Simulation summary

Calculations on LaAg3Ni4O12 [Im-3] with r2SCAN meta-GGA yield a mean atomic volume of 10 A^3/atom.
With r2SCAN+rVV10, we obtain for TiNiAs [Pnma] a mean atomic volume of 13 A^3/atom.
Calculations on tetragonal potassium tetrafluoroargentate(III) [I4/mcm] with r2SCAN meta-GGA yield a mean atomic volume of 16 A^3/atom. Experiment gives it a volume of 16.46 Å³/atom (diffraction).
With r2SCAN meta-GGA, we obtain for monoclinic potassium hexahydridoaluminate [P2₁/c] a mean atomic volume of 15 A^3/atom.
With r2SCAN meta-GGA, we obtain for tetragonal ZrTi₂Al₅ [I4/mmm] a mean atomic volume of 17 A^3/atom.
Calculations on rhombohedral NiTiF₆ [R-3] with r2SCAN+U+rVV10 yield a mean atomic volume of 12 A^3/atom.
Calculations on huntite CaMg₃(CO₃)₄ with r2SCAN meta-GGA yield a mean atomic volume of 10 A^3/atom. Measurements on CaMg3(CO3)4 (R32) find a volume of 10.19 Å³/atom (diffraction).
Calculations on monoclinic Na₂CdSiO₄ [Pc] with r2SCAN meta-GGA yield a mean atomic volume of 14 A^3/atom.